Calculated properties

When damiaoite (In2Pt) is calculated with DFT (PBEsol), the V/N is 21.6 Å³/atom. Experiment gives In2Pt (Fm-3m) a volume of 21.37 Å³/atom (diffraction).

When MoPAs (Cmc21) (-0.75% biaxial strain in the (001) plane) is calculated with BEEF-vdW, the V/N is 15.9 Å³/atom.

When ScTaO4 (I41md) is calculated with DFT (r2SCAN), the V/N is 11.9 Å³/atom.

We ran SevenNet-0 (machine-learned potential) on tetragonal Ag2BaS2 (I4/mmm, no. 139) and found that its V/N is 23.2 Å³/atom. In the lab, Ag2BaS2 (P-3m1) shows a volume of 23.97 Å³/atom (diffraction).